Simulation summary

HSE06@PBE gives zinc-blende GaN (space group F-43m) a calculated band gap of 2.74 eV. When GaN (F-43m) is measured, the band gap is 3.23 eV (cubic, 300 K).

MACE-MPA-0 (machine-learned potential) predicts that the (010) tantalum pentoxide surface (space group Cmmm) (13.1 Å film) has a surface energy of 0.69 J/m2.

RPBE gives the (100) surface of C49 TiSi2 (space group Cmcm) (3.5 Å film) (remark: doubtful: it includes the strain energy of another functional's geometry) a surface energy of 1.92 J/m2.

PET-OMat-S+D3(BJ) (machine-learned potential) predicts that a neutral H interstitial in zinc germanium nitride (space group P3m1) (36-atom cell, from the pure elements) has a formation energy of 0.27 eV.

PBEsol predicts that NiTi (space group P21/m) has a formation energy of -0.41 eV/atom. Measurements on NiTi (phase not stated) find a formation enthalpy of -66.53 kJ/mol, or -0.3448 eV/atom (298 K).

r2SCAN predicts that ThNiIn (space group P-62m) has a density of states within about 0.2 eV of the Fermi level of 0.508 states/eV per atom.

HSE06 gives a neutral vacant P site (next to 3 Al and 1 Ga) in Ga2AlP3 (space group P3m1) (24-atom cell) a calculated widest gap near the Fermi level of 0.885 eV and a calculated gap between filled and empty levels of 0.000 eV.

r2SCAN predicts that S incorporated on the N sublattice (site 2 of 6) in InAl2N3 (space group Cm) (1 in 18) (remark: doubtful) has a substitution energy of 3.18 eV.

r²SCAN+rVV10 predicts that the (110) surface of B2 TiRu (space group Pm-3m) (8.6 Å film) has a density of states within about 0.2 eV of the Fermi level of 0.627 states/eV per atom.

r2SCAN gives a neutral S-on-Se antisite in a sheet of Ge2SSe (36-atom cell, from the pure elements) (remark: doubtful: it includes the strain energy of another functional's geometry) a formation energy of -0.19 eV.

PBEsol gives the (010) CoNiGeSi surface (space group Pmc21) (5.9 Å film) (remark: doubtful: it includes the strain energy of another functional's geometry) a surface energy of 2.20 J/m2.

PBEsol predicts that K3ClI2 (space group C2/m) (under +2.4% of biaxial strain in the (11-20) plane (on the ordered crystal's own axes)) has a lattice constant a of 8.429 Å, a lattice constant b of 4.661 Å and a lattice constant c of 12.07 Å.

HSE06@PBE gives the (100) zirconium silicate surface (space group I-4m2) (5.6 Å film) an ionization potential of 7.12 eV.

PBE+D3(BJ) predicts that Br incorporated on the Se sublattice (site 4 of 4) in W3MoSe8 (space group Pmm2) (6.25% Br) has a lattice constant a of 3.274 Å, a lattice constant b of 12.80 Å, a lattice constant c of 5.671 Å, a mean distance from the doped site to its 3 nearest neighbours of 2.620 Å and a change in volume per atom of -0.227 %.

PBEsol predicts that the (110) indium surface (space group Im-3m) (13.1 Å film) (remark: doubtful) has a mean distance to the nearest neighbour of 3.204 Å, a distance between the film's outermost nuclei of 10.47 Å and a shortest distance between two atoms of 3.201 Å.

PBEsol predicts that the (11-20) surface of In4GaP2As3 (space group R3m) (8.4 Å film) has a surface energy of 0.53 J/m2.

PBE predicts that Al5P4As (space group I-4) (remark: without LO-TO splitting) has a highest zone-center phonon of 423 cm-1.

r2SCAN gives Sr4Te3S (space group Pm-3m) a bulk modulus of 38 GPa.

PBE predicts that germanium has a volume of 24.0 Å³/atom. Experiment gives it a volume of 22.63 Å³/atom (diffraction).

HSE06@PBE gives a sheet of cadmium chloride (space group R-3m) (4 layers) a calculated band gap of 4.88 eV. In the lab, bulk CdCl2 (R-3m) shows a band gap of 6.4 eV (single crystal, near-normal-incidence reflectance).

PBE gives the (001) theta-alumina surface (5.5 Å film) a mean distance to the nearest neighbour of 1.769 Å, a distance between the film's outermost nuclei of 4.301 Å and a shortest distance between two atoms of 1.733 Å.

PET-OMat-S (machine-learned potential) gives the (100) orthorhombic platinum silicide surface (space group Pnma) (11.2 Å film) a surface energy of 1.32 J/m2.

PET-OMAD-S (machine-learned potential) gives a neutral vacant Si site (next to 4 Ge) in Sn2Si3Ge5 (space group Cm) (30-atom cell, from the pure elements) a formation energy of 2.15 eV.

LDA predicts that a neutral vacant S site in WMoSSe3 (space group P3m1) (24-atom cell, from the pure elements) (remark: doubtful: it includes the strain energy of another functional's geometry) has a formation energy of 3.82 eV.